Simulation summary

According to WC, ScN (Fm-3m) (on the lattice of InN) has a B0 of 126 GPa. Measurements on ScN (Fm-3m) find a bulk modulus of 221 GPa (powder, synchrotron XRD in a diamond anvil cell to 53.9 GPa).

According to r2SCAN, gamma-trigermanium tetranitride (under biaxial strain of -0.75% in the (001) plane) has a V/N of 10 Å3/atom.

According to LDA, PbCu2P2Cl2 (Fmm2, No. 42) (remark: doubtful: it includes the strain energy of another functional's geometry) has a formation energy of -0.3 eV/atom.

According to PBEsol, SnTiBa2O6 (P4/mmm, No. 123) has a V/N of 13 Å3/atom.

At the PBEsol level, beta-moly disilicide (P6_222, No. 180) shows a B0 of 221 GPa. In experiments on MoSi2 (I4/mmm), the bulk modulus is 210 GPa.

According to GW (G0W0 from PBE), calcium wolframate (CaWO4) (I4_1/a, No. 88) has a calculated smallest direct gap of 5.988 eV.

At the LDA level, A15 V3Ge (remark: doubtful: it includes the strain energy of another functional's geometry) shows a formation energy of -0.4 eV/atom. As measured, it has a formation enthalpy of -141.2 kJ/mol, or -0.3659 eV/atom (cubic, 298 K).

According to PBEsol, ZrPb2GeO6 (Amm2, No. 38) has a B0 of 103 GPa.